First-principles data

monoclinic Cu7InO4 [C2/m] by GGA-PBE => V/N 14.6 Å^3/atom
rhombohedral SnZn2GeO6 [R3], 12 GPa by GGA-PBE => calculated bandgap 2.04 eV
bcc In, uniaxial [111] strain of -2% by MS2 => V/N 25.6 Å^3/atom; vs measured: unstrained In (I4/mmm): volume = 25.49 Å³/atom (diffraction)
MgCd3F8 [Immm] by GGA-PBE => electron band mass 0.47 m₀
tetragonal YOI [P4/nmm] by PBE+D3(BJ) => static dielectric constant κ 13.0
hexagonal Ru3PrB2 [P6/mmm], -2% isotropic strain within the (0001) plane by SevenNet-0 (machine-learned potential) => V/N 13.5 Å^3/atom; vs measured: unstrained Ru3PrB2 (P6/mmm): volume = 13.32 Å³/atom (diffraction)
PbSi [F-43m] by GGA-PBE => heat of formation 0.45 eV/atom
orthorhombic Zr3GeO8 [Amm2] by r²SCAN => V/N 11.1 Å^3/atom; vs measured: Zr3GeO8 (I-42m): volume = 10.91 Å³/atom (diffraction)
TiSe2, atomically thin sheet, isotropic in-plane strain of +0.5% by GGA-PBE => work function φ 5.35 eV
orthorhombic SnGeO4 [Cmmm], +3.6% [001]/[010] shear strain by GW (G0W0 from PBE) => calculated lowest direct band-gap energy E_dir 2.635 eV
trigonal MgCu2SiO4 [P-3m1] by GGA-PBEsol (remark: doubtful) => average DOS within approximately ±0.2 eV of the Fermi level 0.328 states/eV per atom
K2TaNbO6 [Fm-3m] by GGA-PBE => lowest Γ-point phonon frequency excluding acoustic modes (imaginary reported as negative) -158.2 cm⁻¹
tetragonal PbAu2Ca2 [P4/mbm] by GGA-PBE => average DOS within approximately ±0.2 eV of the Fermi level 0.412 states/eV per atom
monoclinic Co3IrRu2Ta2 [C2/m] by MACE-MPA-0 (machine-learned potential) => GH 118.3 GPa, Hill Young's modulus EH 308.9 GPa
monoclinic Ta2CoBa3O9 [C2/m] by PBE+U => max. atomic spin moment ms 2.750 μ_B
cubic HfO2 [Fm-3m] by HSE03 => calculated lowest direct band-gap energy E_dir 5.106 eV; vs measured: HfO2 (monoclinic, P21/c): smallest direct gap = 5.61 eV (powder, 300 K, diffuse reflectance)
InGaN2 [R-3m], at 8 GPa by GGA-PBEsol => unit-cell parameter a 3.099 angstrom, lattice parameter c 15.27 angstrom, volumetric mass density 8.336 g cm⁻³, average nearest-neighbour interatomic distance 2.162 angstrom, shortest Ga nearest-neighbour distance 2.127 angstrom, distance from Ga to its farthest first-shell neighbor 2.127 angstrom
SbF3 [Fm-3m] by r²SCAN => heat of formation -2.08 eV/atom; vs measured: SbF3 (orthorhombic, Ama2): formation enthalpy = -915.5 kJ/mol (298 K)
tetragonal ZnMnCa2O6 [P4/mmm] by PET-OMat-S (machine-learned potential) => lowest Γ-point phonon frequency excluding acoustic modes (imaginary reported as negative) -70.54 cm⁻¹
monoclinic In2Sc5N7 [C2/m] by MACE-MPA-0 (machine-learned potential) => lowest Γ-point phonon frequency excluding acoustic modes (imaginary reported as negative) 102.1 cm⁻¹
orthorhombic GaAl2PAs2 [Immm], 2 GPa by r²SCAN => average DOS within approximately ±0.2 eV of the Fermi level 0.354 states/eV per atom
PbFCl [P63/mmc], +1% uniaxial strain along [0001] by GGA-PBE => unit-cell parameter a 4.250 angstrom, lattice parameter c 8.472 angstrom, volumetric mass density 6.557 g cm⁻³, average nearest-neighbour interatomic distance 2.716 angstrom, shortest Pb nearest-neighbour distance 2.454 angstrom, distance from Pb to its farthest first-shell neighbor 2.454 angstrom; vs measured: unstrained PbFCl (P4/nmm): density = 7.11 g/cm³ (single crystal)
rhombohedral Co7AgO8 [R-3m], uniaxial [0001] strain of -1.5% by GGA-PBE => net magnetic moment μ 0.02 Bohr magnetons per atom
cubic Pb3Na [Pm-3m] by AM05 => Voigt-Reuss-Hill Poisson ratio ν_VRH 0.345, polycrystalline longitudinal sound velocity 2.282 km s⁻¹, transverse acoustic velocity vT in polycrystalline form 1.110 km s⁻¹, Debye temperature (elastic) 120.5 K
monoclinic Ga7InSe4S4 [Cm], uniaxial [010] strain of +2% by PBE+D3(BJ) => unit-cell parameter a 32.22 angstrom, unit-cell edge length b 3.781 angstrom, lattice parameter c 6.397 angstrom, volumetric mass density 4.551 g cm⁻³, average nearest-neighbour interatomic distance 2.411 angstrom, shortest Se nearest-neighbour distance 2.443 angstrom
wurtzite AlAs [P63mc], +3% biaxial strain in the (0001) plane, other dimensions held by GGA-PBEsol => average nearest-neighbour interatomic distance 2.495 angstrom, shortest Al nearest-neighbour distance 2.495 angstrom, distance from Al to its farthest first-shell neighbor 2.514 angstrom
hexagonal InCo4P [P-6m2] by GGA-PBE => average DOS within approximately ±0.2 eV of the Fermi level 1.525 states/eV per atom, spin polarization around the Fermi energy -50.01 %, max. atomic spin moment ms 1.170 μ_B
TiMoSe3Te, atomically thin sheet, at the lattice parameters of ZrTiSe3Te by WC => calculated bandgap 0.00 eV
tetragonal PbCa [I4/mmm], at the lattice parameters of CaIn by DFT-LDA => average DOS within approximately ±0.4 eV of the Fermi level 0.475 states/eV per atom
orthorhombic GeSi2O6 [C222], +3.6% isotropic strain within the (100) plane by PBE0@PBE => calculated lowest direct band-gap energy E_dir 6.902 eV
tetragonal Zr2PbBaO6 [I-42m] by r²SCAN => volumetric mass density 7.137 g cm⁻³, average nearest-neighbour interatomic distance 2.229 angstrom, unit-cell parameter a 5.870 angstrom, lattice parameter c 8.413 angstrom, mean Ba-site bond distance (CN = 8) 2.861 angstrom
orthorhombic MoTa2NbC4 [Cmm2] by MACE-MPA-0 (machine-learned potential) => incompressibility 335 GPa